N12 predicts that CaYC$_4$ in Cmmm, #65 (+3% [001] uniaxial strain) (remark: without LO-TO splitting) has a top optical phonon of 1836 cm⁻¹.
DFT-r2SCAN predicts that Hf2Pt3 in I4/mmm (remark: without LO-TO splitting) has a top optical phonon of 174 cm⁻¹.
DFT-r2SCAN gives BaIrSiO$_6$ in P312, #149 (remark: without LO-TO splitting) a top optical phonon of 750 cm⁻¹.
DFT-r2SCAN predicts that Na2PbHgCl6 in R3 (+1.5% uniaxial strain along [1-100], other dimensions held) (remark: without LO-TO splitting) has a top optical phonon of 237 cm⁻¹.
DFT-r2SCAN gives ScNbO$_4$ in C2/m, #12 (+2.4% equibiaxial strain in (001)) (remark: without LO-TO splitting) a top optical phonon of 856 cm⁻¹.
DFT-r2SCAN gives BaSrZn$_2$Sn$_2$ in P$\bar{3}$m1, #164 (remark: without LO-TO splitting) a top optical phonon of 181 cm⁻¹.
DFT-r2SCAN predicts that Cr2S3 in R-3c (remark: without LO-TO splitting) has a top optical phonon of 359 cm⁻¹. When Cr2S3 (R-3) is measured, the highest zone-centre phonon is 363.5 cm⁻¹ (powder, Raman).
DFT-PBEsol gives BeCdGeS3O in P1 (remark: without LO-TO splitting) a top optical phonon of 793 cm⁻¹.
MACE-MPA-0 (machine-learned potential) predicts that Ti2GeO in R3m (remark: doubtful: it relaxed to a cell whose proportions differ from the given one's by over 8%; without LO-TO splitting) has a top optical phonon of 341 cm⁻¹.
DFT-PBEsol predicts that WTi$_5$C$_3$N$_3$ in P4mm, #99 (remark: without LO-TO splitting) has a top optical phonon of 648 cm⁻¹.
DFT-PBEsol predicts that Ag2ZnPbSe4 in I-42m (at 3 GPa) (remark: without LO-TO splitting) has a top optical phonon of 234 cm⁻¹.
DFT-PBEsol gives Rb$_2$TaNbO$_6$ in R3m, #160 (remark: without LO-TO splitting) a top optical phonon of 862 cm⁻¹.
DFT-PBEsol predicts that Cu$_3$Si$_2$ in C2/m, #12 (remark: without LO-TO splitting) has a top optical phonon of 361 cm⁻¹.
DFT-r2SCAN gives NbAgCu$_4$ in F$\bar{4}$3m, #216 (remark: without LO-TO splitting) a top optical phonon of 355 cm⁻¹.
Stillinger-Weber (force field) gives Hg6SSeTe4 in P3m1 (remark: without LO-TO splitting) a top optical phonon of 316 cm⁻¹.
MACE-MPA-0 (machine-learned potential) predicts that Ag2HgGeS2Te2 in C2 (-1.5% uniaxial strain along [010]) (remark: without LO-TO splitting) has a top optical phonon of 301 cm⁻¹.
DFT-r2SCAN predicts that Ba$_2$AuO$_2$F in R$\bar{3}$m, #166 (remark: without LO-TO splitting) has a top optical phonon of 587 cm⁻¹.
optB86b-vdW gives Rh$_2$CuPb in Fm$\bar{3}$m, #225 (remark: without LO-TO splitting) a top optical phonon of 182 cm⁻¹.
PET-MAD-S 1.6 (machine-learned potential) gives RbYSeTe in R3m, #160 (remark: without LO-TO splitting) a top optical phonon of 197 cm⁻¹.
DFT-r2SCAN gives MoCu$_5$ in Cmmm, #65 (lattice fixed to that of MoNi$_5$) (remark: without LO-TO splitting) a top optical phonon of 291 cm⁻¹.
DFT-PBEsol predicts that Ta2Ti2CN in P3m1 (remark: without LO-TO splitting) has a top optical phonon of 659 cm⁻¹.
r²SCAN+D3(BJ) predicts that HfSiO$_4$ in I4$_1$/amd, #141 (+3% equibiaxial strain in (001)) (remark: without LO-TO splitting) has a top optical phonon of 999 cm⁻¹. In the lab, unstrained HfSiO4 (I41/amd) shows a highest zone-centre phonon of 1022 cm⁻¹ (powder, Raman spectroscopy).
DFT-PBEsol gives MgVO$_3$ in Cmcm, #63 (+1.6% equibiaxial strain in (100)) (remark: without LO-TO splitting) a top optical phonon of 954 cm⁻¹.
DFT-r2SCAN gives BaCu$_4$As$_2$ in Cmmm, #65 (+1.2% equibiaxial strain in (100)) (remark: without LO-TO splitting) a top optical phonon of 254 cm⁻¹.
PET-OMat-S (machine-learned potential) gives BeMn$_3$O$_6$ in R3, #146 (remark: without LO-TO splitting) a top optical phonon of 813 cm⁻¹.
PET-OMat-S (machine-learned potential) gives WP in I4$_1$md, #109 (remark: without LO-TO splitting) a top optical phonon of 431 cm⁻¹.
DFT-PBEsol predicts that CsLiHgF$_6$ in P3m1, #156 (remark: without LO-TO splitting) has a top optical phonon of 470 cm⁻¹.
DFT-r2SCAN predicts that ZrMnCoGe in F-43m (-3% biaxial strain in the (001) plane) (remark: without LO-TO splitting) has a top optical phonon of 284 cm⁻¹.
DFT-r2SCAN predicts that Hf2Pb in I4/mmm (remark: without LO-TO splitting) has a top optical phonon of 146 cm⁻¹.
MEAM (force field) gives B19 VPt in Pmma, #51 (remark: without LO-TO splitting) a top optical phonon of 334 cm⁻¹.
SevenNet-0 (machine-learned potential) predicts that ZnTa$_2$Se$_6$ in P4$_2$/mnm, #136 (remark: without LO-TO splitting) has a top optical phonon of 255 cm⁻¹.
MACE-MPA-0 (machine-learned potential) gives HfNbSiN in R3m, #160 (remark: without LO-TO splitting) a top optical phonon of 391 cm⁻¹.